GGA-PBE predicts that nickel dichloride (NiCl$_{2}$) (Fd-3m) has an E$_{form}$ of -0.67 eV/atom. Experiment gives NiCl2 (R-3m) a formation enthalpy of -305.3 kJ/mol (298 K).
r²SCAN predicts that Gd2TeS2 (Immm) has a net spin moment of 0.00 Bohr magnetons per atom.
HSE06 gives TlMnF4 (C2/c) a band gap narrowing due to parallel spin alignment (HSE06) of 0.17 eV and a HSE06 band gap in the ferromagnetic state of 3.57 eV.
GGA-PBE predicts that Pb$_{9}$Rb$_{4}$ (I4mm) has a theoretical density of 6.22 g cm⁻³, a formation energy ΔE$_{cp}$ relative to the most competing phases of 8 meV atom⁻¹ and a cohesion energy of 2.44 eV/atom.
r²SCAN predicts that titanium(II) sulfide (TiS) (P6$_{3}$/mmc) has a volume per atom of 14.9 Å³ per atom. Experiment gives it a volume of 15.18 Å³/atom (diffraction).
GGA-PBE predicts that caesium tetrachlorogallate (CsGaCl$_{4}$) (I4$_{1}$/a) has a theoretical density of 2.56 g cm⁻³, a formation energy ΔE$_{cp}$ relative to the most competing phases of 16 meV atom⁻¹ and a cohesion energy of 3.08 eV/atom.
DD-r²SCANH with spin-orbit coupling predicts that zircon-type lanthanum orthophosphate has a DD-r2SCANH minimum direct gap minus fundamental gap of 0.04 eV.
r²SCAN predicts that BaCa$_{3}$O$_{8}$Si$_{2}$ (P-3) has a theoretical density of 3.85 g cm⁻³, a formation energy ΔE$_{cp}$ relative to the most competing phases of 21 meV atom⁻¹ and a cohesion energy of 6.18 eV/atom.
GGA-PBE gives spinel MgO$_{4}$Rh$_{2}$ a calculated electronic band gap of 1.09 eV.
r²SCAN predicts that C$_{2}$ScW (P6$_{3}$/mmc) has a net spin moment of 0.00 Bohr magnetons per atom.
r²SCAN+rVV10 gives tetragonal AuCsI$_{3}$ perovskite a bulk elastic modulus of 16 GPa.
r²SCAN predicts that B$_{2}$CTiV$_{2}$ (Pmmn) has a volume per atom of 9.5 Å³ per atom.